DFT results

crystal  space group  system  method  remark  highest-frequency Γ mode without LO–TO splitting [cm⁻¹]  experiment
Hg₂Ga₂O₅  R3m, no. 160  -  r²SCAN  without LO-TO splitting  610  -
CaMgZnAl  F-43m  at 4.5 GPa  r²SCAN  without LO-TO splitting  290  -
Y₃Sc₂InN₆  C2/m, no. 12  +2.4% uniaxial strain along [010]  GGA-PBEsol  without LO-TO splitting  599  -
Sr₂Cd₃O₅  Immm, no. 71  -  PET-OMat-S (machine-learned potential)  without LO-TO splitting  563  -
RbAu₂PS₄  I222, no. 23  on the lattice of RbAu2PSe4  MACE-MPA-0 (machine-learned potential)  without LO-TO splitting  445  -
LaNbO₄  P2/c, no. 13  -  GGA-PBEsol  without LO-TO splitting  773  LaNbO4 (C2/c): highest zone-centre phonon 803 cm⁻¹ (at room temperature, by Raman spectroscopy, on a polycrystal)
ordered Sc₀.₂₅Ga₀.₂₅Al₀.₅N  Cm, no. 8  -  GGA-PBEsol  without LO-TO splitting  706  -
CuHg₂GaS₄  I4̄2m, no. 121  -  GGA-PBEsol  without LO-TO splitting  315  -
ordered Hf₀.₅Ti₀.₅GeO₄  I4̄, no. 82  at 4 GPa  GGA-PBEsol  without LO-TO splitting  793  -
CdPbF₆  R3̄, no. 148  -  r²SCAN  without LO-TO splitting  541  -
HfPtPdZn  I4̄m2, no. 119  -  PET-OMat-S (machine-learned potential)  without LO-TO splitting  172  -
CaPbTi₂O₆  Amm2, no. 38  -  PET-OMAD-S (machine-learned potential)  without LO-TO splitting  792  -
ordered In₀.₅Al₀.₅Sb  P4̄m2, no. 115  -  PET-MAD-S 1.6+D3(BJ) (machine-learned potential)  without LO-TO splitting  323  -
ordered Cs₀.₅K₀.₅HI₂  I422, no. 97  -  GGA-PBEsol  without LO-TO splitting  900  -
MgTiRhGa  F-43m  -  PET-OMat-S+D3(BJ) (machine-learned potential)  without LO-TO splitting  341  -
ordered Mg₀.₇₅Zn₀.₂₅S₀.₇₅Te₀.₂₅  R3m, no. 160  on the lattice of Cd3ZnS3Te  r²SCAN  without LO-TO splitting  311  -
Ba₃MgAg₂  P4/mmm, no. 123  -  PET-MAD-S 1.6 (machine-learned potential)  without LO-TO splitting  154  -
MnTiNbAu  P4mm  -  GGA-PBEsol  without LO-TO splitting  255  -
Sn₇C  P4̄3m, no. 215  +4.5% shear strain between [001] and [110]  r²SCAN  without LO-TO splitting  443  -
Cs₃AsO₄  P6₃, no. 173  -  GGA-PBEsol  without LO-TO splitting  762  -
ordered Sb₁.₅P₀.₅As₂Al  R3m, no. 160  -  r²SCAN  without LO-TO splitting  388  -
Ga2O3  R-3  -  GGA-PBEsol  without LO-TO splitting  663  Ga2O3 (β, C2/m): highest zone-centre phonon 766.7 cm⁻¹ (298 K, Ag(10), highest Raman-active mode)
NbRu₅Al₄  P4/mmm, no. 123  -  r²SCAN  without LO-TO splitting  358  -
Ti₂Rh  I4/mmm, no. 139  -  HISS  without LO-TO splitting  385  -